Within r2SCAN, MnRh2Te2Se2 (space group C2/m) (remark: metallic, and in good metals electrons carry most of the heat) is found to have a bulk/shear modulus ratio of 2.09, a speed of longitudinal sound waves of 3.89 km s⁻¹, a transverse speed of sound of 2.10 km s⁻¹, a mean sound velocity vm of 2.35 km s⁻¹, a θD of 251 K and a theoretical minimum κL of 0.58 W/(m K).
cubic SrRuO3 (space group Pm-3m) was studied in r2SCAN (remark: metallic, and in good metals electrons carry most of the heat), where its bulk/shear modulus ratio equals 1.93, its speed of longitudinal sound waves equals 6.95 km s⁻¹, its transverse speed of sound equals 3.85 km s⁻¹, its mean sound velocity vm equals 4.29 km s⁻¹, its θD equals 554 K and its theoretical minimum κL equals 1.5 W/(m K). Measurements on SrRuO3 (Pnma) find a longitudinal speed of sound of 6.312 km/s (polycrystal, 295 K, experimental column of Table IV) and a transverse speed of sound of 3.08 km/s (at 97% of the theoretical density, at room temperature, by ultrasonic pulse-echo, on a sintered polycrystal). Measurements on SrRuO3 (orthorhombic distorted perovskite, Pnma) find a Debye temperature of 368 K (ceramic, calorimetric, thermal relaxation calorimetry).
Tl4VF7 (space group C2/m) was studied in r²SCAN+U, where its bulk/shear modulus ratio equals 2.71, its speed of longitudinal sound waves equals 2.41 km s⁻¹, its transverse speed of sound equals 1.20 km s⁻¹, its mean sound velocity vm equals 1.34 km s⁻¹, its θD equals 149 K and its theoretical minimum κL equals 0.37 W/(m K).
MgCd2ZnTe4 (space group I-4) was studied in r²SCAN+rVV10, where its bulk/shear modulus ratio equals 2.80, its speed of longitudinal sound waves equals 3.50 km s⁻¹, its transverse speed of sound equals 1.72 km s⁻¹, its mean sound velocity vm equals 1.93 km s⁻¹, its θD equals 180 K and its theoretical minimum κL equals 0.38 W/(m K).
PtAgB (space group R-3m) was studied in r2SCAN (remark: metallic, and in good metals electrons carry most of the heat), where its bulk/shear modulus ratio equals 2.89, its speed of longitudinal sound waves equals 3.78 km s⁻¹, its transverse speed of sound equals 1.84 km s⁻¹, its mean sound velocity vm equals 2.07 km s⁻¹, its θD equals 257 K and its theoretical minimum κL equals 0.72 W/(m K).
Within r²SCAN+U, Ba3Bi2MnO9 (space group P-3m1) (remark: metallic, and in good metals electrons carry most of the heat) is found to have a bulk/shear modulus ratio of 1.75, a speed of longitudinal sound waves of 5.44 km s⁻¹, a transverse speed of sound of 3.10 km s⁻¹, a mean sound velocity vm of 3.45 km s⁻¹, a θD of 417 K and a theoretical minimum κL of 1.1 W/(m K).
Within r2SCAN, Ca2La3Ge3 (space group P63/mcm) (remark: metallic, and in good metals electrons carry most of the heat) is found to have a bulk/shear modulus ratio of 1.57, a speed of longitudinal sound waves of 4.31 km s⁻¹, a transverse speed of sound of 2.53 km s⁻¹, a mean sound velocity vm of 2.81 km s⁻¹, a θD of 271 K and a theoretical minimum κL of 0.55 W/(m K).
Within r2SCAN, Ca2TiPt4Ge3 (space group P-4m2) (remark: metallic, and in good metals electrons carry most of the heat) is found to have a bulk/shear modulus ratio of 3.24, a speed of longitudinal sound waves of 4.24 km s⁻¹, a transverse speed of sound of 1.98 km s⁻¹, a mean sound velocity vm of 2.23 km s⁻¹, a θD of 251 K and a theoretical minimum κL of 0.65 W/(m K).
MnGaNbO6 (space group P4_2nm) was studied in r²SCAN+U, where its bulk/shear modulus ratio equals 2.03, its speed of longitudinal sound waves equals 8.24 km s⁻¹, its transverse speed of sound equals 4.49 km s⁻¹, its mean sound velocity vm equals 5.01 km s⁻¹, its θD equals 686 K and its theoretical minimum κL equals 2.0 W/(m K).
Au2Al2Se3S (space group C2) was studied in r2SCAN, where its bulk/shear modulus ratio equals 2.12, its speed of longitudinal sound waves equals 2.91 km s⁻¹, its transverse speed of sound equals 1.57 km s⁻¹, its mean sound velocity vm equals 1.75 km s⁻¹, its θD equals 182 K and its theoretical minimum κL equals 0.41 W/(m K).
Pd8InP2 (space group C2/m) was studied in r2SCAN (remark: metallic, and in good metals electrons carry most of the heat), where its bulk/shear modulus ratio equals 4.36, its speed of longitudinal sound waves equals 4.59 km s⁻¹, its transverse speed of sound equals 1.92 km s⁻¹, its mean sound velocity vm equals 2.18 km s⁻¹, its θD equals 261 K and its theoretical minimum κL equals 0.76 W/(m K).
Within r2SCAN, Ti5NbIn6 (space group Immm) (remark: metallic, and in good metals electrons carry most of the heat) is found to have a bulk/shear modulus ratio of 1.68, a speed of longitudinal sound waves of 4.94 km s⁻¹, a transverse speed of sound of 2.84 km s⁻¹, a mean sound velocity vm of 3.16 km s⁻¹, a θD of 351 K and a theoretical minimum κL of 0.82 W/(m K).
Within r2SCAN, YPdCuGe2 (space group I-4m2) (remark: metallic, and in good metals electrons carry most of the heat) is found to have a bulk/shear modulus ratio of 2.42, a speed of longitudinal sound waves of 4.88 km s⁻¹, a transverse speed of sound of 2.52 km s⁻¹, a mean sound velocity vm of 2.82 km s⁻¹, a θD of 324 K and a theoretical minimum κL of 0.82 W/(m K).
Within r2SCAN, Sr3Pd4Zn4 (space group Immm) (remark: metallic, and in good metals electrons carry most of the heat) is found to have a bulk/shear modulus ratio of 2.96, a speed of longitudinal sound waves of 3.78 km s⁻¹, a transverse speed of sound of 1.83 km s⁻¹, a mean sound velocity vm of 2.05 km s⁻¹, a θD of 218 K and a theoretical minimum κL of 0.52 W/(m K).
C6H12N2O7P2 (space group P-1) was studied in r²SCAN+rVV10, where its bulk/shear modulus ratio equals 2.49, its speed of longitudinal sound waves equals 4.91 km s⁻¹, its transverse speed of sound equals 2.51 km s⁻¹, its mean sound velocity vm equals 2.82 km s⁻¹, its θD equals 403 K and its theoretical minimum κL equals 1.3 W/(m K).
C6H12N2O4Pd (space group P-1) was studied in r²SCAN+rVV10, where its bulk/shear modulus ratio equals 2.65, its speed of longitudinal sound waves equals 3.49 km s⁻¹, its transverse speed of sound equals 1.75 km s⁻¹, its mean sound velocity vm equals 1.96 km s⁻¹, its θD equals 288 K and its theoretical minimum κL equals 0.95 W/(m K).